DFT results

compound & symmetry & system & experimental value & theory & remark & V/N [Å^3/atom] \\
\hline
Al2Ir & Fm-3m, cubic & - & - & SCAN & - & 16.4 \\
GaCuMgTe3 & Cm, monoclinic & - & - & DFT (LDA) & - & 27.9 \\
β-PbCsBr3 & - & - & PbCsBr3 (Pnma): volume = 39.66 Å³/atom (293 K, diffraction) & PET-OMAD-S (machine-learned potential) & - & 39.1 \\
Bi2Te3-type In2Te3 & - & pressurized to 1 GPa & In2Te3 (F-43m) at ambient pressure: volume = 35.18 Å³/atom (diffraction) & r2SCAN+D3(BJ) & - & 30.0 \\
HgSrGeSe4 & Ama2, orthorhombic & - & volume = 27.61 Å³/atom (293 K, diffraction) & DFT (r2SCAN) & - & 28.5 \\
AlGeTaO6 & P4_2nm, tetragonal & uniaxial strain ∥ [001]: +3% & - & PET-OMat-S+D3(BJ) (machine-learned potential) & - & 10.3 \\
CFN & Pmmn & at 1.5 GPa & - & PBEsol+D3(BJ) & - & 13.3 \\
NiCoRu2Sr4Si4 & Fmm2, orthorhombic & - & - & DFT (r2SCAN) & - & 24.1 \\
Bi2Al3AgSe2 & P-4m2, tetragonal & pressurized to 3 GPa & - & DFT-PBEsol & - & 26.5 \\
Mo2TiS6 & P-31m, trigonal & - & - & rev-vdW-DF2 & - & 17.8 \\
Ni3Pt2Co3 & R3m, rhombohedral & - & - & PET-OMat-S (machine-learned potential) & - & 12.3 \\
Al6CuTi2Pt3 & Cmmm, orthorhombic & - & - & vdW-DF-C09 & - & 14.7 \\
Ga2NiCo & P4mm, tetragonal & - & - & DFT (r2SCAN) & - & 11.7 \\
Bi2O3 & P-42_1c, tetragonal & +0.5% isotropic strain within the (001) plane & unstrained Bi2O3 (P-421c): volume = 16.88 Å³/atom (diffraction) & PET-OMAD-S (machine-learned potential) & - & 16.9 \\
AuPdSb2 & P-3m1, trigonal & pressurized to 2 GPa & - & r2SCAN+rVV10 & - & 21.6 \\
CdGePSb & Cc, monoclinic & P1 ordering, 67% unlike pairs & - & DFT (r2SCAN) & - & 26.7 \\
PtLa2 & Pnma, orthorhombic & - & - & DFT (r2SCAN) & - & 28.9 \\
CoPt6Si7 & P4/mmm, tetragonal & - & - & DFT-PBEsol & - & 13.6 \\
Ni3W4 & P6/mmm, hexagonal & - & - & hybrid DFT (HSE06) & - & 13.3 \\
Co3NiAl2 & Cm & +1.6% biaxial strain in the (100) plane & - & DFT (r2SCAN) & - & 11.8 \\
SnTi3 & Pm-3m, cubic & +2.4% isotropic strain within the (110) plane & - & hybrid DFT (HSE06) & - & 18.4 \\
C6H8FNO2 & P4_1, tetragonal & - & volume = 8.45 Å³/atom (150 K, diffraction) & HSE06+D3 & - & 8.3 \\
AuNi2ZrHf & Cmmm, orthorhombic & -1% isotropic strain within the (001) plane & - & DFT (r2SCAN) & - & 15.8 \\
BaSbAs & P2_1/m, monoclinic & uniaxial strain ∥ [001]: -0.5% & - & DFT-PBEsol & - & 31.1 \\
Fe7Cr6 & R-3m & +2% biaxial strain in the (0001) plane & - & SevenNet-0 (machine-learned potential) & - & 11.6 \\
AlGaPd2Mg4 & P-6m2, hexagonal & - & - & DFT (r2SCAN) & - & 17.9 \\
AlCuTi4 & P4/mmm, tetragonal & -1.5% isotropic strain within the (110) plane & - & EAM (force field) & - & 16.5 \\
WFeS2Se2 & C2/m, monoclinic & - & - & rVV10 & - & 19.6 \\
InCd2Sc3 & P4/mmm, tetragonal & +2.4% isotropic strain within the (100) plane & - & PET-OMat-S (machine-learned potential) & - & 22.7 \\
ScMnC2 & P4/nmm & - & - & DFT (r2SCAN) & doubtful & 10.6 \\
SnHgCuAgSe4 & Ama2, orthorhombic & - & - & DFT-PBEsol & - & 25.7 \\
Eu3SnZnTe5 & R3m & -1.5% biaxial strain in the (0001) plane & - & MACE-MPA-0 (machine-learned potential) & - & 32.1 \\